DFT results

Crystal & Symmetry & Case & Theory & Remark & Result & lab value \\
\hline
CdPb₆Te₇ & I4/mmm & - & r²SCAN & - & lattice constant a 4.572 Å; lattice constant c 45.42 Å & - \\
CdAg₂SiSe₃Te & Cm & Ga substituting for Cd, sublattice concentration 1/4 & r2SCAN+SOC & doubtful: it includes the strain energy of another functional's geometry & substitution energy 1.0 eV & - \\
Ti2In & I4/mmm & Pb substituting for In, 1 in 9 & HSEsol & - & density of states within about 0.4 eV of the Fermi level 0.578 states/eV per atom & - \\
CeLi₃As₂ & P-3m1 & - & GGA-PBEsol & - & magnetic moment 0.2 μB per atom & - \\
cubic perovskite strontium ferrate(IV) & - & P substituting for O, sublattice concentration 1/24 & HSE & doubtful & spin polarisation near the Fermi level 15.23 % & - \\
Pt₃V₁₂As & Pmmm & neutral Pt antisite on the vanadium site (site 2 of 5), 32 atoms per supercell & HSE & doubtful: the average over energy may be far from the value at the Fermi level itself, and can even change the other way & density of states within about 0.4 eV of the Fermi level 0.604 states/eV per atom & - \\
ordered HfVSi₀.₅Ge₀.₅ & Cmcm & - & GGA-PBEsol & doubtful: it relaxed to a cell whose proportions differ from the given one's by over 8% & formation energy -0.7 eV per atom & - \\
HfZr4CN4 & Imm2 & (010) surface, 6.8 Å film & HSE & - & work function 2.3 eV & - \\
CdSbP(100) surface & C2 & d_slab = 4.4 Å & HSE & - & mean distance to the nearest neighbour 2.479 Å; distance between the film's outermost nuclei 3.489 Å; shortest distance between two atoms 2.203 Å & - \\
ordered RhGa₀.₂₅Al₀.₇₅ & P4/mmm & Au substituting for Rh, sublattice concentration 1/16 & HSE03 & - & density of states within about 0.4 eV of the Fermi level 0.347 states/eV per atom & - \\
VTi₂Si₃(010) surface & Amm2 & d_slab = 7.5 Å & r²SCAN & doubtful: it includes the strain energy of another functional's geometry & surface energy 2.2 J/m² & - \\
MnLaNP & P4/nmm & neutral La monovacancy, 32 atoms per supercell & PBEsol+DMFT & - & largest lasting moment of a d shell in the paramagnet 1.098 μB; largest instantaneous moment of a d shell 2.151 μB & - \\
VTi₃C₂P₂(11-20) surface & P3m1 & d_slab = 4.7 Å & HSE & doubtful: it includes the strain energy of another functional's geometry & surface energy 2.6 J/m² & - \\
MoTi₄(010) surface & P2₁/m & d_slab = 8.7 Å & HSE & - & work function 4.2 eV & - \\
LaYAl2 & P4/mmm & Ga substituting for Al, 1 in 16 & N12 & - & density of states within about 0.4 eV of the Fermi level 0.587 states/eV per atom & - \\
TiRu2Si & Fm-3m & - & HSE & - & theoretical band gap 0.8 eV & band gap = 0.24 eV (polycrystal) \\